First-principles data

rVV10 run on Ge2MgO5W (No. 156), P = 0.5 GPa finished: lattice parameter a = 3.122 angstrom, c-axis length = 15.20 angstrom, calculated density = 5.611 g/cm3, average nearest-neighbor distance ⟨d_NN⟩ = 2.014 angstrom, average W-site bond length (6 nearest neighbors) = 2.104 angstrom
PBEsol run on InGa2PBi2 (I-4m2), -1.5% biaxial strain in the (001) plane finished: mean atomic volume = 29 Å³/atom
PBE run on Al2C2Nb3Ti (No. 156), biaxially strained by +2.4% in the (0001) plane, cell otherwise fixed finished: electronic density of states near the Fermi level (within about 0.2 eV) = 0.431 states/eV per atom
GFN1-xTB (tight binding) run on B3N4Sc (No. 44), P = 3 GPa finished: mean atomic volume = 8 Å³/atom
MS2 run on ScAlO3 (scandium aluminate) (No. 161) (remark: doubtful) finished: CBM effective mass = 2.80 m₀
r2SCAN run on PtW (No. 166) (remark: doubtful: it includes the strain energy of another functional's geometry) finished: E_f = 0.0 eV per atom
LDA run on Zr2SiGe (Pmmm) finished: E_f = -0.7 eV per atom
PBE run on Cu2In2NiPd (No. 187) finished: E_f = -0.1 eV per atom
SCAN run on Co2Ni (I4/mcm) (remark: doubtful: it includes the strain energy of another functional's geometry) finished: E_f = 0.2 eV per atom
TPSS run on AgInLi4Sn2 (No. 166) (remark: doubtful: it includes the strain energy of another functional's geometry) finished: E_f = -0.3 eV per atom
PBE run on SrHgPBr (Pmm2) finished: E_f = -0.9 eV per atom
SCAN run on MoSi8TiW2 (No. 65) finished: mean atomic volume = 13 Å³/atom
PBE0 run on Al3As2P (No. 156), (0001) in-plane biaxial strain of +0.5% finished: computed lowest direct band-gap energy E_dir = 3.606 eV
PBE run on Ag2NbO6Ta (No. 146) (remark: doubtful: it includes the strain energy of another functional's geometry) finished: E_f = -1.9 eV per atom
PBEsol run on PdPt3Si4 (No. 26) finished: electronic density of states near the Fermi level (within about 0.4 eV) = 0.251 states/eV per atom
r2SCAN+D3(BJ) run on GeSe4Sn (No. 164), [0001] axis strained uniaxially by -2.4% finished: mean atomic volume = 24 Å³/atom
PBE run on GeSi (No. 160) (remark: without LO-TO splitting) finished: maximum zone-center phonon frequency (no LO-TO splitting) = 398 cm⁻¹; vs experimental value: Si0.5Ge0.5 (diamond-type random alloy, Fd-3m): highest zone-centre phonon = 490 cm⁻¹ (film, 300 K, Raman scattering)
HSEsol run on MgSnO3 (magnesium metastannate) (No. 155), lattice fixed to that of CdSnO3 finished: computed band gap = 3.0 eV; vs experimental value: MgSnO3 (phase not stated): optical gap = 3.38 eV (film, direct allowed, spray-deposited from 1:1 Mg:Sn solution, annealed at 500 C, Tauc plot)
PBE run on D023 hafnium trialuminide, [001] axis strained uniaxially by +2% finished: electronic density of states near the Fermi level (within about 0.2 eV) = 0.262 states/eV per atom
PBE run on MnTe (manganese telluride) (No. 166) finished: maximum zone-centre phonon frequency ω_max of the modelled cell = 153.2 cm⁻¹, maximum atom-resolved spin moment = 4.166 μB; vs experimental value: MnTe (NiAs type, P63/mmc): ordered moment = 5 μB (for Mn)
MACE-MPA-0 (machine-learned potential) run on RhY2Zn (No. 123), (001) in-plane biaxial strain of +3% finished: mean atomic volume = 22 Å³/atom
LDA run on TiN (Fm-3m), on the lattice of HfN finished: computed band gap = 0.0 eV; vs experimental value: unstrained TiN (rock-salt (B1), Fm-3m): band gap = 0 eV (a metal, no gap)
EAM (force field) run on CoFe (No. 38), [001] axis strained uniaxially by -1.5% finished: mean atomic volume = 11 Å³/atom; vs experimental value: unstrained CoFe (Pm-3m): volume = 11.66 Å³/atom (diffraction)
PET-OMat-S (machine-learned potential) run on AlCoRu (No. 107) finished: minimum optical phonon frequency ω_min at the Γ point (imaginary modes negative) = 201.3 cm⁻¹
SevenNet-l3i5+D3(BJ) (machine-learned potential) run on Al3As4Ga5P4 (No. 8) finished: bulk modulus = 76 GPa
PBEsol run on HfPtS4, 2D sheet, under an in-plane biaxial strain of +1% finished: computed lowest direct band-gap energy E_dir = 1.124 eV
PBEsol run on GaIn4Sb5 (No. 44) finished: mean atomic volume = 33 Å³/atom
PBEsol run on AsIn2Sb (No. 115) finished: elastic stiffness constant C44 = 29.54 GPa, polycrystalline Poisson's ratio ν (Hill average) = 0.297, empirically estimated Vickers hardness = 3.413 GPa, polycrystalline P-wave velocity = 3.727 km s⁻¹, isotropic aggregate V_S = 2.002 km s⁻¹, θ_D^el = 211.0 K
PBE run on Se4VW (No. 14), ferromagnetic (remark: doubtful) finished: E_f = -0.4 eV per atom
PET-OMat-S (machine-learned potential) run on Co2RhRu (No. 156), (0001) in-plane biaxial strain of -1.5% finished: mean atomic volume = 12 Å³/atom
PBE run on Co3GeRuSi3 (No. 146), (0001) in-plane biaxial strain of +1.5% finished: electronic density of states near the Fermi level (within about 0.2 eV) = 0.607 states/eV per atom, electron spin polarization in an energy window around E_F = -53.74 %, maximum atom-resolved spin moment = 0.288 μB
PBEsol+SOC run on Mo (molybdenum) (No. 225) finished: computed band gap = 0.0 eV; vs experimental value: Mo (phase not stated): band gap = 0 eV (a metal, no gap)